DFT results

formula	space group	observed	functional	remark	result
CrAlMgO$_{4}$ spinel	#74	-	r2SCAN+U	-	calculated least direct gap 3.42 eV
cubic Ba$_{3}$NF$_{3}$	#221	-	HSE06	-	calculated least direct gap 1.62 eV; density 4.77 g/cm³; energy above competing phases 113 meV/atom
orthorhombic NiRb$_{2}$O$_{3}$	#63	-	r2SCAN	-	calculated least direct gap 0.60 eV
orthorhombic zinc aluminum selenide	#25	ZnAl2Se4 (I-4): band gap = 3.52 eV (at 13 K, by optical spectroscopy, on a single crystal); ZnAl2Se4 (chalcopyrite type, I-4): density = 4.37 g/cm³	HSEsol	-	calculated least direct gap 2.12 eV; density 4.35 g/cm³
ZnAl2Te4	C2221	-	HSE06	-	calculated least direct gap 2.26 eV
orthorhombic BiBeBa$_{2}$N	#63	-	HSE06	-	calculated least direct gap 0.66 eV
orthorhombic HfThN$_{3}$	#55	-	HSE06	-	calculated least direct gap 1.77 eV
hexagonal BaLiSb	#187	-	HSEsol	-	calculated least direct gap 1.14 eV; calculated band gap with spin-orbit coupling 1.07 eV; density 4.76 g/cm³; energy above competing phases 57 meV/atom
rock salt argentous fluoride	#225	smallest direct gap = 4.63 eV (single crystal, direct transition at zone centre), density = 7.076 g/cm³ (293 K)	HSE06	-	calculated least direct gap 3.07 eV; density 6.74 g/cm³; energy above competing phases -61 meV/atom
orthorhombic ScHoO$_{2}$Br$_{2}$	#38	-	r2SCAN+rVV10	4f levels left out	calculated least direct gap 4.35 eV
tetragonal CuAgB$_{2}$Se$_{4}$	#82	-	HSE06	-	calculated least direct gap 2.65 eV
orthorhombic ordered Ba$_{0.5}$Ca$_{0.5}$Al$_{2}$O$_{4}$	#44	-	HSE06	-	calculated least direct gap 6.67 eV
orthorhombic Sc$_{3}$PS$_{2}$Br$_{2}$	#71	-	HSE06	-	calculated least direct gap 1.59 eV
tetragonal CdCaF$_{4}$	#141	-	r2SCAN	-	calculated least direct gap 5.15 eV
cubic perovskite YbCsF$_{3}$	-	-	HSE06	-	calculated least direct gap 1.84 eV
tetragonal Zr$_{2}$CeGeO$_{8}$	#121	-	HSE06	-	calculated least direct gap 3.51 eV
orthorhombic AgK$_{2}$P	#63	-	HSE06	-	calculated least direct gap 1.94 eV; density 3.14 g/cm³; energy above competing phases -39 meV/atom
Cs2Mg(TeO3)2	R-3m	-	r2SCAN	-	calculated least direct gap 4.33 eV
Tl2Hg3Se3S	Cc	-	HSE06	-	calculated least direct gap 2.08 eV
tetragonal Ge$_{2}$SiO$_{6}$	#136	-	HSE06	-	calculated least direct gap 4.81 eV
GaPO4	Cc	GaPO4 (P3121): band gap = 7.1 eV, density = 3570 kg/m³	r2SCAN0	-	calculated least direct gap 8.09 eV; density 3.00 g/cm³
monoclinic AlCu$_{2}$BS$_{4}$	#7	-	HSE06	-	calculated least direct gap 3.48 eV
orthorhombic arsenious oxide	#43	As2O3 (monoclinic, P21/c): band gap = 4.0 eV	HSE06	-	calculated least direct gap 5.04 eV
RbAgCuF₆	C2/c	-	r2SCAN	-	calculated least direct gap 1.08 eV